Simulation summary

crystal & symmetry & system & theory & remark & result & experiment \\
\hline
tetragonal SrMgSe2 & P4/mmm & - & GGA-PBEsol & - & calculated band gap 0.89 eV & - \\
As2Sb2SeTe4S & - & 2D sheet & MACE-MPA-0 (machine-learned potential) & - & energy of formation -0.09 eV/atom & - \\
cubic perovskite BaTiO3 & - & - & GGA-PBE & - & mean electron mass 0.61 m_e & BaTiO3 (phase not stated): electron mass = 10 m_e (smallest effective mass, slightly oxygen-deficient) \\
tetragonal MnFeNi2 & P4/mmm & (110) face, 7.4 Å thick & GGA-PBE & - & density of states within about 0.2 eV of the Fermi level 0.862 states/eV per atom; spin polarisation near the Fermi level -49.99 %; largest spin moment on one atom 3.946 μB & - \\
Sn2GeSe6 & - & 2D sheet & PBE+D3(BJ) & doubtful: it includes the strain energy of another functional's geometry & energy of formation -0.20 eV/atom & - \\
TaSiC2 & P3m1 & - & MS2 & - & energy of formation 0.19 eV/atom & - \\
γ-TeO2 & P212121 & - & GGA-PBE & - & lattice constant a 4.476 Å; lattice constant b 5.129 Å; lattice constant c 8.821 Å; density 5.235 g/cm³; mean distance to the nearest neighbour 1.905 Å; shortest distance between two atoms 1.886 Å & a = 4.351, b = 4.898, c = 8.576 Å (diffraction, on the paper's own axes); TeO2 (paratellurite, P41212): density = 6.019 g/cm³ (single crystal) \\
hexagonal NbW2MoSe8 & P-6m2 & - & LDA & doubtful: it includes the strain energy of another functional's geometry & energy of formation -0.69 eV/atom & - \\
perovskite MgCNi3 & - & - & GGA-PBE & - & lattice constant a 3.819 Å & a = 3.811 Å (cubic antiperovskite) \\
tetragonal Ni3Fe & I4/mmm & (100) face, 5.3 Å thick & EAM (force field) & - & surface energy 1.82 J/m2 & - \\
rock-salt NbC & Fm-3m & - & RPBE & doubtful: it includes the strain energy of another functional's geometry & energy of formation -0.60 eV/atom & formation enthalpy = -139.8 kJ/mol (fcc, 298 K) \\
MoSTe & - & 2D sheet & r²SCAN & doubtful & electron affinity 4.97 eV & - \\
GaAl3AsSb3 & R3m & - & r²SCAN+rVV10 & - & calculated band gap 0.45 eV & - \\
FeSi-type MnSi & - & (001) face, 4.5 Å thick & PW91 & doubtful: it includes the strain energy of another functional's geometry & surface energy 1.96 J/m2 & - \\
orthorhombic Zn4S3Se & Amm2 & - & GGA-PBE & - & energy of formation -0.77 eV/atom & - \\
Fe2CuNi & P4/mmm & (110) surface, 3.6 Å film & LDA & doubtful: it includes the strain energy of another functional's geometry & surface energy 2.56 J/m2 & - \\
rhombohedral BN & - & 2D sheet, 3-layer stack & rev-vdW-DF2 & - & cleavage energy 0.40 J/m2 & - \\
MoP2 & C2/m & (100) surface, 7.4 Å film & r²SCAN & - & density of states within about 0.2 eV of the Fermi level 0.413 states/eV per atom & - \\
orthorhombic Hf3TiN4 & Pmm2 & neutral Hf vacancy (site 1 of 3), 32-atom supercell, referenced to the pure elements & SevenNet-0 (machine-learned potential) & - & defect formation energy 3.68 eV & - \\
rucklidgeite (PbBi2Te4) & R-3m & 2D sheet, 2-layer stack & rev-vdW-DF2 & - & electron affinity 4.60 eV & - \\
cubic Al3GaN4 & Pm-3m & - & CHGNet 0.3.0+D3(BJ) (machine-learned potential) & - & volume 8.6 Å³/atom & - \\
hexagonal K3P & P63/mmc & (0001) face, 20.3 Å thick & PBE+D3 & - & ionization energy 2.11 eV & - \\
monoclinic ScInN2 & P2/m & neutral Sc-on-In antisite defect (site 1 of 2), supercell size: 24 atoms & HSE & - & calculated widest gap near the Fermi level 2.666 eV; calculated gap between filled and empty levels 2.666 eV & - \\
cubic ZrN & - & (001) face, 4.6 Å thick & SevenNet-l3i5 (machine-learned potential) & - & surface energy 1.25 J/m2 & - \\